Calculated properties

compound & space group & functional & volume [Å³/atom] & experiment \\
\hline
CsTaB2O6 & Pmn21 & PBE & 15.1 & volume 14.41 Å³/atom (diffraction) \\
SnFe$_2$CaO$_6$ & #15 & r2SCAN & 12.7 & - \\
Pb2Hg4CdF10 & I4/mmm & r2SCAN & 16.8 & - \\
KLi2MnF6 & R-3 & r2SCAN+U & 11.9 & - \\
In2GaAl2P5 & I-4m2 & r2SCAN+rVV10 & 22.3 & - \\
PbTaSe2 & P-6m2 & r2SCAN+rVV10 & 24.1 & volume 23.96 Å³/atom (diffraction) \\
Ni$_3$LiO$_4$ & #221 & r2SCAN & 8.5 & - \\
Sn$_2$RhCsS$_6$ & #162 & PBE & 30.7 & - \\